{"compound": "Ta₂WN₃", "space_group": "Amm2", "method": "SevenNet-0 (machine-learned potential)", "mean atomic volume [Å³ per atom]": 11}
{"compound": "alpha-quartz SiO2", "space_group": "P3221", "system": "at 1.5 GPa", "method": "PBEsol", "elastic stiffness coefficient c33 [GPa]": 107.4, "elastic stiffness coefficient c44 [GPa]": 54.43, "ν_VRH": 0.128, "longitudinal sound velocity v_l (polycrystalline) [km/s]": 5.857, "transverse elastic wave velocity in the polycrystal [km/s]": 3.826, "Debye temperature from elastic wave velocities [K]": 540.0, "experiment": "SiO2 (P3121) at ambient pressure: transverse speed of sound = 4.09 km/s (295 K, Voigt-Reuss-Hill average of measured elastic constants); SiO2 (P3221): C44 = 58.1 GPa (at 303 K, by resonant ultrasound spectroscopy, on single crystals); SiO2 (low quartz, P3121) at ambient pressure: Debye temperature = 574 K (from elastic constants, from averaged shear and compressional velocities); SiO2 (quartz, P3121) at ambient pressure: C33 = 107 GPa (single crystal, adiabatic), longitudinal speed of sound = 6.03 km/s (mean value for mineral); SiO2 (α-quartz, P3221) at ambient pressure: Poisson's ratio = 0.08 (isotropic average)"}
{"compound": "Sc₄In₃N₇", "space_group": "R3m", "system": "uniaxial [0001] strain of -4.5%, laterally clamped", "method": "PBEsol", "ε_s": 37}
{"compound": "KNaTa₂O₆", "space_group": "Fm3̄m", "method": "mBJ", "remark": "doubtful", "m_e* [m₀]": 0.52}
{"compound": "Cs2SrMg2S4", "space_group": "C2/m", "method": "LDA", "mean atomic volume [Å³ per atom]": 28}
{"compound": "ReAlSn", "space_group": "I4mm", "method": "PET-OMat-S (machine-learned potential)", "remark": "without LO-TO splitting", "highest Γ-point phonon frequency [cm⁻¹]": 346}
{"compound": "BaIrRhO₆", "space_group": "P312", "method": "LAK", "density of electronic states g(E) within roughly 0.2 eV on either side of the Fermi level [states/eV per atom]": 0.376}
{"compound": "K₂CsSbO₄", "space_group": "I4̄", "method": "PBEsol", "remark": "doubtful", "hole conductivity effective mass (directional harmonic mean) [m₀]": 2.832}
{"compound": "LaYCuZn", "space_group": "P4mm", "method": "WC", "theoretical band gap E_g [eV]": 0.0}
{"compound": "Fr2NaGaClF5", "space_group": "I4mm", "method": "HSE06", "theoretical band gap E_g [eV]": 5.8}
{"compound": "Al2PAs", "space_group": "P3m1", "method": "r²SCAN", "theoretical band gap E_g [eV]": 2.1}
{"compound": "Li2InAlS4", "space_group": "I-42m", "method": "PBEsol", "enthalpy of formation [eV per atom]": -1.1}
{"compound": "AuGe", "space_group": "P6₃/mmc", "method": "r²SCAN", "mean atomic volume [Å³ per atom]": 20}
{"compound": "Rb6OTe2", "space_group": "P-3m1", "method": "PBEsol", "isotropic shear modulus μ (Hill approximation) [GPa]": 9.36, "VRH Young's modulus [GPa]": 23.44, "elastic stiffness coefficient c11 [GPa]": 30.02, "elastic stiffness coefficient c12 [GPa]": 7.72, "elastic stiffness coefficient c13 [GPa]": 10.15, "elastic stiffness coefficient c33 [GPa]": 26.06}
{"compound": "Ir₄Ni", "space_group": "I4/m", "method": "LDA", "density of electronic states g(E) within roughly 0.4 eV on either side of the Fermi level [states/eV per atom]": 1.179}
{"compound": "CoNi₂Ga", "space_group": "P4/mmm", "system": "-1% strain applied along the [001] axis", "method": "PBEsol+SOC", "theoretical band gap E_g [eV]": 0.0}
{"compound": "LaPdAuZn", "space_group": "R3m", "method": "MS1", "mean atomic volume [Å³ per atom]": 21}
{"compound": "K2PdO2", "space_group": "Cmc21", "method": "r²SCAN", "hole conductivity effective mass (directional harmonic mean) [m₀]": 2.580}
{"compound": "CaNiBN", "space_group": "P4/nmm", "method": "LDA", "mean atomic volume [Å³ per atom]": 11}
{"compound": "SnSiS₂Se₂", "space_group": "C2", "method": "PET-OMat-S (machine-learned potential)", "incompressibility [GPa]": 19}
{"compound": "Tl₆WO₁₂", "space_group": "R3̄", "system": "same cell size and shape as La₆WO₁₂", "method": "HSE06", "theoretical band gap E_g [eV]": 1.3}
{"compound": "Ba₂AgCuSb₂", "space_group": "P6̄m2", "method": "HSE06", "theoretical direct band gap [eV]": 0.938, "hole conductivity effective mass (directional harmonic mean) [m₀]": 0.117, "isotropic shear modulus μ (Hill approximation) [GPa]": 29.69, "VRH Young's modulus [GPa]": 72.47, "elastic stiffness coefficient c11 [GPa]": 98.91, "elastic stiffness coefficient c12 [GPa]": 28.81}
{"compound": "NbPdGa", "space_group": "P6̄m2", "method": "WC", "density of electronic states g(E) within roughly 0.2 eV on either side of the Fermi level [states/eV per atom]": 0.710, "mean magnitude of the group velocity on the Fermi surface [10⁵ m/s]": 2.642}
{"compound": "Mg₄Cd₃O₇", "space_group": "I4/mmm", "method": "r²SCAN", "m_e* [m₀]": 0.36}
{"compound": "Mo₂CoB₂", "space_group": "Immm", "system": "under biaxial strain of +0.5% in the (001) plane", "method": "PET-OMAD-S (machine-learned potential)", "lowest ω_opt(Γ) (< 0 if imaginary) [cm⁻¹]": 205.6}
{"compound": "In₃PAs₂", "space_group": "Imm2", "method": "r²SCAN", "lowest ω_opt(Γ) (< 0 if imaginary) [cm⁻¹]": 55.71, "lattice thermal conductivity at 300 K, averaged over x, y and z [W/mK]": 35.03, "mean κ_lat of the monoisotopic crystal at T = 300 K [W/mK]": 35.11}
{"compound": "BaLi2AlS4", "space_group": "I222", "method": "HSE06", "enthalpy of formation [eV per atom]": -1.4}
{"compound": "Sc₃ZnGa₂", "space_group": "P4/mmm", "method": "PET-OMAD-S (machine-learned potential)", "remark": "without LO-TO splitting", "highest Γ-point phonon frequency [cm⁻¹]": 226}
{"compound": "α-TiPt", "method": "PET-OMat-S (machine-learned potential)", "mean atomic volume [Å³ per atom]": 16, "experiment": "TiPt (Pm-3m): volume = 16.26 Å³/atom (diffraction)"}
{"compound": "Ba₂SrNBi", "space_group": "P4/mmm", "method": "PET-MAD-S 1.6+D3(BJ) (machine-learned potential)", "isotropic shear modulus μ (Hill approximation) [GPa]": 31.21, "VRH Young's modulus [GPa]": 75.67, "elastic stiffness coefficient c11 [GPa]": 89.01, "elastic stiffness coefficient c12 [GPa]": 15.66, "elastic stiffness coefficient c13 [GPa]": 24.43, "elastic stiffness coefficient c33 [GPa]": 87.97}
{"compound": "MgZrPdAl", "space_group": "F4̄3m", "method": "rev-vdW-DF2", "enthalpy of formation [eV per atom]": -0.5}
{"compound": "Ba₂OsBiO₆", "space_group": "R3̄", "system": "under 1.5 GPa pressure", "method": "mBEEF", "remark": "not the ground state", "theoretical band gap E_g [eV]": 0.8}